Y3GaSe4S2 in P1, +1.2% biaxial strain in the (001) plane by PET-OMat-S (machine-learned potential) => strain energy E_s 2.010 meV atom⁻¹, average in-plane normal stress (+ tensile, − compressive) 1.052 GPa
K2TaNbO6 in Imm2 by GGA-PBEsol (remark: doubtful) => harmonic mean of the directional hole effective masses 1.465 mₑ
Ba2Nb5O9 in P4/mmm, +2% biaxial strain in the (001) plane by r²SCAN => a-axis length 4.263 angstrom, c-axis length 12.09 angstrom, ρ_calc 6.674 g cm⁻³, nearest-neighbor distance averaged over all atoms 2.177 angstrom, minimum first-shell distance around Ba 2.857 angstrom, longest Ba bond length in the first coordination shell 3.016 angstrom [lab value: unstrained Ba2Nb5O9 (P4/mmm): a = 4.17, c = 12.228 Å (diffraction)]
IrB2 in Pmmn by r²SCAN => ρ_calc 12.36 g cm⁻³, nearest-neighbor distance averaged over all atoms 1.924 angstrom, a-axis length 3.154 angstrom, b lattice parameter 4.531 angstrom, c-axis length 4.022 angstrom, average Ir-site bond length (8 nearest neighbors) 2.208 angstrom